DFT results

When SiO₂ (Pna2₁) is calculated with MACE-MPA-0 (machine-learned potential) (remark: without LO-TO splitting), the highest phonon wavenumber at q = 0 (without LO–TO splitting) is 1159 1/cm. In the lab, SiO2 (rutile (stishovite), P42/mnm) shows a highest zone-centre phonon of 967 cm⁻¹ (Raman scattering).
When VCr2O6 (P42/mnm) is calculated with PBEsol, the calculated band-gap energy is 0.00 eV.
When Sr₂BiNbS₆ (P4/mmm) is calculated with MACE-MPA-0 (machine-learned potential), the minimum optical phonon frequency ω_min at the Γ point (imaginary modes negative) is -173.6 1/cm.
We ran PET-MAD-S 1.6 (machine-learned potential) on MgCd₇S₆Se₂ (P3m1) and found that its bulk modulus K is 57 GPa.